Simulation summary

crystal	symmetry	case	lab value	theory	result
titanium tin oxide Ti$_{2}$Sn$_{3}$O$_{10}$	Cmm2, No. 35	-	-	HSE06 hybrid DFT	calculated band gap 3.65 eV
Sb$_{3}$Se$_{4}$(201) slab	C2/m, No. 12	-	-	r2SCAN+rVV10	VBM depth below vacuum 5.09 eV
YAB (YAl3(BO3)4)	R32	-	-	r2SCAN meta-GGA	ΔH$_{f}$ -3.08 eV per atom
breyite (calcium metasilicate)	P$\bar{1}$, No. 2	-	formation enthalpy -1635.2 kJ/mol (wollastonite, 298.15 K)	the RPA on formation and cohesion (on r2SCAN's orbitals)	RPA cohesive energy 5.98 eV per atom; formation energy from exact exchange plus RPA correlation (EXX+RPA) -3.30 eV per atom
lithium aluminum titanium oxide LiAlTiO$_{4}$	Imma, No. 74	(110) facet	-	r2SCAN meta-GGA	VBM depth below vacuum 6.48 eV
A-site-ordered perovskite CaCu$_{3}$Mn$_{4}$O$_{12}$	-	-	-	r2SCAN meta-GGA	net magnetization 0.45 μ_B/atom
AlSbSe$_{3}$	Pmc2$_{1}$, No. 26	-	-	HSE06+D3	calculated band gap 1.85 eV
AgP$_{2}$ (silver diphosphide)	P2$_{1}$/c, No. 14	-	-	HSE06 hybrid DFT	net magnetization 0.00 μ_B/atom
ScIn3S6	I41/amd	-	-	r2SCAN+rVV10	compression modulus 60 GPa
L12 FeNi$_{3}$	Pm$\bar{3}$m, No. 221	-	-	r2SCAN meta-GGA	modulus of elasticity in shear 106 GPa; Young's modulus E 272 GPa
Ba$_{2}$TeCl$_{2}$	Pnma, No. 62	-	-	r2SCAN meta-GGA	calculated band gap 2.11 eV
Ti-Ta-W compound Ti$_{2}$Ta$_{3}$W	P$\bar{1}$, No. 2	(10$\bar{1}$) facet	-	r2SCAN meta-GGA	surface formation energy 2.58 J m-2
fluorite-type cobalt disilicide	-	-	volume 12.87 Å³/atom (diffraction)	r2SCAN meta-GGA	average volume per atom 12.5 Å^3/atom
titanium zinc oxide Ti$_{3}$ZnO	Cmcm, No. 63	-	-	derived from r2SCAN and from the RPA on formation and cohesion (on r2SCAN's orbitals)	RPA formation energy minus that of the density functional 0.063 eV per atom
CaCuSF	P4/nmm, No. 129	-	-	r2SCAN+rVV10	compression modulus 86 GPa
Ga$_{2}$SiO$_{5}$	Pnnm, No. 58	-	-	r2SCAN, quasi-harmonic to first order	mean linear thermal expansion coefficient at room temperature from r2SCAN 7.5 ×10⁻⁶ K⁻¹; mean α$_{L}$ (r²SCAN, 300–1000 K) 8.9 ×10⁻⁶ K⁻¹; thermodynamic Gruneisen parameter γ$_{th}$ at room temperature from the r2SCAN meta-GGA 1.27; α$_{V}$ B$_{T}$ (300 K, r²SCAN) 3.04 MPa/K
iron aluminum germanide FeAl$_{6}$Ge$_{2}$	P$\bar{6}$2m, No. 189	-	-	r2SCAN meta-GGA	ΔH$_{f}$ -0.02 eV per atom
Li$_{2}$O (lithium oxide)	Pnma, No. 62	(001) facet	-	r2SCAN meta-GGA	VBM depth below vacuum 3.96 eV
Zr-Rh-Sn compound ZrRhSn	P$\bar{6}$2c, No. 190	(11$\bar{2}$2) facet	-	r2SCAN meta-GGA	surface formation energy 1.42 J m-2
Gd-Ag-Cd compound Gd$_{3}$Ag$_{4}$Cd$_{2}$	Amm2, No. 38	-	-	r2SCAN meta-GGA	compression modulus 73 GPa
scandium carbide Sc$_{4}$C$_{3}$	I$\bar{4}$3d, No. 220	-	-	HSE06 hybrid DFT	calculated smallest valence-to-conduction band separation at the same k-point 0.97 eV
Ni-Pd compound Ni$_{7}$Pd$_{3}$	C2/m, No. 12	(510) facet	-	r2SCAN meta-GGA	electron work function 4.73 eV
Sc-Pd-Zn compound Sc$_{4}$PdZn$_{3}$	P4/mmm, No. 123	-	-	revTPSS	net magnetization 0.00 μ_B/atom
Nb-Mn compound Nb$_{8}$Mn	C2/m, No. 12	-	-	r2SCAN meta-GGA	modulus of elasticity in shear 39 GPa; Young's modulus E 108 GPa
palladium thallium boride Pd$_{6}$Tl$_{2}$B	P4/mmm, No. 123	-	-	r2SCAN meta-GGA	average volume per atom 15.8 Å^3/atom
AgCu$_{2}$PSe$_{4}$	I$\bar{4}$2m, No. 121	-	-	HSE06 hybrid DFT	calculated band gap 1.25 eV
yttrium iron silicide YFe$_{2}$Si$_{2}$	I4/mmm, No. 139	(116) facet	-	r2SCAN meta-GGA	surface formation energy 1.81 J m-2
lithium holmium germanide LiHoGe	P$\bar{6}$2m, No. 189	-	-	r2SCAN meta-GGA	modulus of elasticity in shear 53 GPa; Young's modulus E 126 GPa
cesium strontium tin selenide Cs$_{4}$SrSn$_{3}$Se$_{9}$	R3, No. 146	-	-	r2SCAN+rVV10	calculated smallest valence-to-conduction band separation at the same k-point 2.11 eV
Fe-Pd compound FePd$_{4}$	I4/m, No. 87	(001) facet	-	r2SCAN meta-GGA	electron work function 4.72 eV
BaMnC	P4/nmm	(001) surface	-	r2SCAN+rVV10	electron work function 3.15 eV
Fe-Co compound Fe$_{2}$Co$_{3}$	I4/mmm, No. 139	-	-	PBEsol+DMFT at 600 K with a fixed double counting, paramagnetic	paramagnetic DMFT band gap 0.0 eV; maximum DMFT instantaneous local moment √⟨m_z²⟩ 2.64 Bohr magnetons; largest PM-state long-lived site magnetic moment along one axis calculated with DMFT 2.34 Bohr magnetons